At the r2SCAN level, monoclinic tungsten titanium silicide W₃TiSi₅ (Cm) shows an atomic volume of 14.2 Å³/atom.
At the SevenNet-0 (machine-learned potential) level, Zr2SiGeO8 (Cm) shows an atomic volume of 13.1 Å³/atom.
According to PBE, Ti2MnIr (P4/mmm) has an atomic volume of 14.0 Å³/atom.
At the PBE level, tetragonal BaNi₂PAs (P4mm) (+1.6% uniaxial strain along [110]) shows an atomic volume of 19.5 Å³/atom.
At the PET-OMat-S (machine-learned potential) level, orthorhombic scandium hafnium zirconium nitride Sc₂Hf₅ZrN₂ (Amm2) shows an atomic volume of 18.6 Å³/atom.
According to PBEsol, CaZrO3 (P4mm) has an atomic volume of 14.0 Å³/atom. As measured, CaZrO3 (Pm-3m) has a volume of 12.99 Å³/atom (diffraction).
According to PBE+D3, Rb3Sb (Fm-3m) (at 2 GPa) has an atomic volume of 37.9 Å³/atom.
According to PBEsol, cubic Sn (Pm3̄m) has an atomic volume of 27.8 Å³/atom. Measurements on Sn (I41/amd) find a volume of 27.05 Å³/atom (diffraction).
At the PET-OMAD-S (machine-learned potential) level, GaSbO4 (P3121) shows an atomic volume of 15.2 Å³/atom.
According to PET-OMat-S (machine-learned potential), ZB InAs has an atomic volume of 29.7 Å³/atom. When it is measured, the volume is 27.79 Å³/atom (diffraction).
According to r2SCAN, hexagonal Hf-Zr compound HfZr (P6̄m2) (-1.5% biaxial strain in the (0001) plane) has an atomic volume of 22.4 Å³/atom.
According to PBE, Hf2ZrTiN4 (Pmm2) (-2% biaxial strain in the (001) plane) has an atomic volume of 11.1 Å³/atom.
At the PBE+D3(BJ) level, SnPtS2Se2 (Pm) (+1.5% biaxial strain in the (001) plane) shows an atomic volume of 21.4 Å³/atom.
According to PBEsol, rhombohedral zinc zirconium hydride ZnZrH₆ (R3̄m) has an atomic volume of 6.6 Å³/atom.
According to PBEsol, monoclinic yttrium indium gallium nitride YInGaN₃ (C2/m) has an atomic volume of 12.3 Å³/atom.
At the PET-MAD-S 1.6 (machine-learned potential) level, trigonal PbCd₂SSe₂ (P3̄m1) shows an atomic volume of 24.0 Å³/atom.